Calculated properties

DD-r2SCANH run on LiO in C2/m, at 6 GPa finished: calculated Eg = 7.3 eV; vs measured: LiO (P63/mmc) at ambient pressure: optical gap 3.0 eV (powder, 295 K, UV/Vis diffuse reflectance)
r2SCAN+D3(BJ) run on SnH4 in C2/c, at 2 GPa (remark: without LO-TO splitting) finished: highest-frequency Γ mode without LO–TO splitting = 1970 cm-1
DFT (r2SCAN) run on AlP in No. 136, -1.5% uniaxial strain along [001] finished: lattice parameter a = 6.666 Å, unit-cell edge length c = 3.835 Å, volumetric mass density = 2.259 g cm⁻³, mean nearest-neighbor separation = 2.341 Å, shortest P–X distance (X in the first shell) = 2.341 Å, longest P bond length in the first coordination shell = 2.385 Å; vs measured: unstrained AlP (cubic, F-43m): density 2.4 g/cm³ (300 K)
DFT (PBEsol) run on zinc-blende BeTe, +1% uniaxial strain along [001] finished: V/N = 22 Å3/atom
hybrid DFT (HSE06) run on La₂Rh₃Ge in No. 166 finished: lowest zone-centre optic mode frequency (negative when imaginary) = 79.62 cm-1
DFT (r2SCAN) run on MgSnCl₆ in No. 148 finished: directional harmonic mean hole mass ⟨1/mh*⟩⁻¹ = 1.095 m₀
hybrid DFT (HSE06) run on NiZrF6 in Fm-3m finished: max. atomic spin moment ms = 1.823 μB
DFT (r2SCAN) run on Ag2RbPS4 in I-42m finished: effective mass of electrons = 0.26 m₀
hybrid DFT (HSE06) run on Na₂In₂S₃Se in No. 5 finished: average nearest-neighbor distance at the 4-coordinate Na site = 2.807 Å
GFN1-xTB (tight binding) run on ordered Sn₀.₃₇₅Ge₀.₆₂₅ in No. 38 (remark: without LO-TO splitting) finished: highest-frequency Γ mode without LO–TO splitting = 244 cm-1
hybrid DFT (HSE06) run on Al₆N₅P in No. 157, +1.2% biaxial strain in the (0001) plane finished: calculated Eg = 4.3 eV
PET-OMat-S (machine-learned potential) run on Sc7AlN8 in Cmmm finished: V/N = 11 Å3/atom
HISS run on Li2O in Pnma, +1% uniaxial strain along [010] finished: calculated Eg = 8.5 eV; vs measured: unstrained Li2O (Fm-3m): band gap 8.0 eV (single crystal)
PBE0+SOC run on BaO₃ in No. 41, at 10 GPa finished: V/N = 15 Å3/atom
DFT (PBEsol) run on Ta6PtSn in Pm-3 finished: compression modulus = 216 GPa
SevenNet-l3i5 (machine-learned potential) run on BaMgO₂ in No. 129 (remark: without LO-TO splitting) finished: highest-frequency Γ mode without LO–TO splitting = 507 cm-1
hybrid DFT (HSE06) run on Sr₂AlNbO₆ in No. 225, +1% biaxial strain in the (110) plane, other dimensions held finished: calculated Eg = 4.4 eV
DFT (PBEsol) run on LaTiC in Pmmn finished: lowest zone-centre optic mode frequency (negative when imaginary) = 81.45 cm-1, EPC constant λ = 0.631, mean free path le of conduction electrons at 300 K = 2.485 nm
DFT (PBEsol) run on Zr2VAl3 in R-3m, +1.2% uniaxial strain along [0001] finished: lowest zone-centre optic mode frequency (negative when imaginary) = 131.9 cm-1
rigid-ion Morse (force field) run on davemaoite (CaSiO₃) in No. 221, +3% biaxial strain in the (110) plane finished: V/N = 10 Å3/atom; vs measured: unstrained CaSiO3 (P-1): volume 13.26 Å³/atom (diffraction)
DFT (r2SCAN) run on L12 TiAl3 in Pm-3m finished: compression modulus = 117 GPa; vs measured: TiAl3 (I4/mmm): bulk modulus 97 GPa (ultrasonic pulse echo)
DFT-LDA run on Fe₃GaZn₂ in No. 191, on the lattice of Fe3GaSn2 finished: net magnetic moment μ = 0.0 Bohr magnetons per atom
DFT (r2SCAN) run on Y₂SiMoO₈ in No. 82 finished: V/N = 12 Å3/atom
PET-OMat-S (machine-learned potential) run on InAlPAs in P3m1, -3% uniaxial strain along [1-100] finished: V/N = 25 Å3/atom
DFT (r2SCAN) run on TiWVC₃ in No. 156, +0.5% biaxial strain in the (10-10) plane (remark: without LO-TO splitting) finished: highest-frequency Γ mode without LO–TO splitting = 677 cm-1
DFT (PBEsol) run on Ag₂BiAsO₆ in No. 5, +2.4% uniaxial strain along [100] finished: V/N = 14 Å3/atom
PET-MAD-S 1.6 (machine-learned potential) run on Ti₂NbGeSi₅ in No. 5 (remark: without LO-TO splitting) finished: highest-frequency Γ mode without LO–TO splitting = 374 cm-1
HSE06+BSE run on scheelite-type CaWO₄ finished: lowest direct exciton binding energy = 1.392 eV, photon energy of the first optically allowed exciton resonance = 4.624 eV, refractive index at 589 nm including excitonic effects = 2.061; vs measured: refractive index 1.918 (scheelite, at 589 nm)
rVV10 run on I₄BrCl in No. 1 finished: V/N = 40 Å3/atom
SevenNet-l3i5 (machine-learned potential) run on MgAgF₄ in No. 14 (remark: doubtful: the cell is unstable against strain in DFT) finished: VRH shear modulus G = 19.48 GPa, VRH Young's modulus = 52.90 GPa, Hill-averaged Poisson ratio = 0.357, polycrystalline longitudinal sound velocity = 4.491 km/s, shear sound speed (polycrystalline) = 2.116 km/s, elastic Debye temperature θD = 299.7 K
DFT (r2SCAN) run on AlRh₂Si in No. 123 finished: electronic density of states near the Fermi level (within about 0.2 eV) = 0.302 states/eV per atom, Fermi velocity averaged over the Fermi surface = 6.222 10⁵ m/s, Drude plasma energy ħω_p averaged over directions = 5.875 eV, in-plane Drude plasma frequency = 5.259 eV, ħω_p,c = 6.945 eV, product of resistivity and electron mean free path, averaged over directions = 12.19 10⁻¹⁶ Ω m²
DFT (PBEsol) run on V3Sb in Pm-3n, on the lattice of V3Ge (remark: without LO-TO splitting) finished: highest-frequency Γ mode without LO–TO splitting = 341 cm-1